{"compound": "trigonal AlCu2GaO4", "space_group": "P-31m", "method": "MACE-MPA-0 (machine-learned potential)", "mean atomic volume [Å^3/atom]": 10.9}
{"compound": "tetragonal GaIn3Pt2", "space_group": "P-4m2", "system": "-2% strain applied along the [100] axis", "method": "MACE-MPA-0 (machine-learned potential)", "mean atomic volume [Å^3/atom]": 21.5}
{"compound": "rhombohedral NaNbO3 (sodium niobate)", "space_group": "R3m", "method": "r²SCAN", "mean atomic volume [Å^3/atom]": 12.4, "experiment": "NaNbO3 (Pbcm): volume 11.89 Å³/atom (diffraction)"}
{"compound": "trigonal B5N8Sb3", "space_group": "P3m1", "method": "r2SCAN+D3(BJ)", "mean atomic volume [Å^3/atom]": 11.7}
{"compound": "ScAu2FeO4", "space_group": "C2/m", "system": "-0.5% biaxial strain in the (001) plane", "method": "r²SCAN", "mean atomic volume [Å^3/atom]": 13.1}
{"compound": "trigonal Ba3Hf2O9Zr", "space_group": "P-3m1", "method": "PW91", "mean atomic volume [Å^3/atom]": 14.9}
{"compound": "rhombohedral AlGaP2", "space_group": "R3m", "method": "GFN1-xTB (tight binding)", "mean atomic volume [Å^3/atom]": 21.9}
{"compound": "NiAuSn8", "space_group": "C222", "system": "-1.2% biaxial strain in the (100) plane", "method": "SevenNet-l3i5 (machine-learned potential)", "mean atomic volume [Å^3/atom]": 24.6}
{"compound": "tetragonal AsMnPt", "space_group": "P42/mmc", "method": "r²SCAN", "mean atomic volume [Å^3/atom]": 18.2}
{"compound": "hexagonal SiTa2Ti3", "space_group": "P63/mmc", "method": "GGA-PBEsol", "mean atomic volume [Å^3/atom]": 15.9}
{"compound": "BiCoO2S", "space_group": "Pmm2", "system": "at 4.5 GPa", "method": "rev-vdW-DF2", "mean atomic volume [Å^3/atom]": 13.9}
{"compound": "MgCdS2", "space_group": "P3m1", "system": "at 4 GPa", "method": "SevenNet-l3i5 (machine-learned potential)", "mean atomic volume [Å^3/atom]": 23.1}
{"compound": "hexagonal CSSb2", "space_group": "P63/mmc", "method": "GGA-PBEsol", "mean atomic volume [Å^3/atom]": 18.4}
{"compound": "tetragonal Al3GaSb4", "space_group": "P-4m2", "method": "LDA", "mean atomic volume [Å^3/atom]": 28.6}
{"compound": "trigonal GeSi", "space_group": "P3m1", "system": "+1.2% strain applied along the [11-20] axis", "method": "GFN1-xTB (tight binding)", "mean atomic volume [Å^3/atom]": 23.2}
{"compound": "rhombohedral C2Pb2Si", "space_group": "R3m", "method": "GGA-PBEsol", "mean atomic volume [Å^3/atom]": 18.6}
{"compound": "rock salt titanium nitride", "space_group": "Fm-3m", "system": "ε_biax = -0.75% in the (001) plane", "method": "LDA", "mean atomic volume [Å^3/atom]": 9.0, "experiment": "unstrained TiN (Fm-3m): volume 9.49 Å³/atom (diffraction)"}
{"compound": "orthorhombic ReVZr", "space_group": "Imma", "method": "GGA-PBEsol", "mean atomic volume [Å^3/atom]": 16.5}
{"compound": "rhombohedral BiInZn6", "space_group": "R-3m", "method": "GGA-PBE", "mean atomic volume [Å^3/atom]": 20.0}
{"compound": "hexagonal CoMnP", "space_group": "P-62m", "system": "ε_biax = -1.2% in the (0001) plane", "method": "GGA-PBE", "mean atomic volume [Å^3/atom]": 11.2, "experiment": "unstrained CoMnP (Pnma): volume 11.64 Å³/atom (diffraction)"}
{"compound": "tetragonal HfNbO8Ti2", "space_group": "P422", "method": "SevenNet-0 (machine-learned potential)", "remark": "doubtful: the cells may differ in a second way, such as a distortion that only some of them made, so their differences needn't come from the stated change", "mean atomic volume [Å^3/atom]": 10.5}
{"compound": "rhombohedral BiGe2S5Sb", "space_group": "R3m", "system": "+4.5% strain applied along the [1-100] axis", "method": "rev-vdW-DF2", "mean atomic volume [Å^3/atom]": 23.9}
{"compound": "rhombohedral GaIn3Sb4", "space_group": "R3m", "method": "MACE-MPA-0 (machine-learned potential)", "mean atomic volume [Å^3/atom]": 34.5}
{"compound": "tetragonal EuSn8Zn3", "space_group": "I41/amd", "method": "PBE+U", "mean atomic volume [Å^3/atom]": 27.0}
{"compound": "rhombohedral CdPbSeTe", "space_group": "R3m", "method": "r²SCAN", "mean atomic volume [Å^3/atom]": 28.7}
{"compound": "delta-Al3Ni2", "method": "PW91", "mean atomic volume [Å^3/atom]": 13.9}
{"compound": "Pb2MnS3", "space_group": "C2/m", "method": "MACE-MPA-0 (machine-learned potential)", "mean atomic volume [Å^3/atom]": 23.6}
{"compound": "trigonal GeO2Zn", "space_group": "P3m1", "system": "at 10 GPa", "method": "PET-OMAD-S (machine-learned potential)", "mean atomic volume [Å^3/atom]": 12.2}
{"compound": "monoclinic KLa2RbTe4", "space_group": "C2/m", "system": "+1% strain applied along the [001] axis", "method": "MACE-MPA-0 (machine-learned potential)", "mean atomic volume [Å^3/atom]": 41.2}
{"compound": "monoclinic Ge3HfO8", "space_group": "Pm", "method": "GGA-PBE", "mean atomic volume [Å^3/atom]": 14.8}
{"compound": "Ti2WNiSi4", "space_group": "Pm", "method": "MACE-MPA-0 (machine-learned potential)", "mean atomic volume [Å^3/atom]": 13.7}
{"compound": "tetragonal AgMnPbPt", "space_group": "P-42m", "method": "SevenNet-0 (machine-learned potential)", "mean atomic volume [Å^3/atom]": 18.9}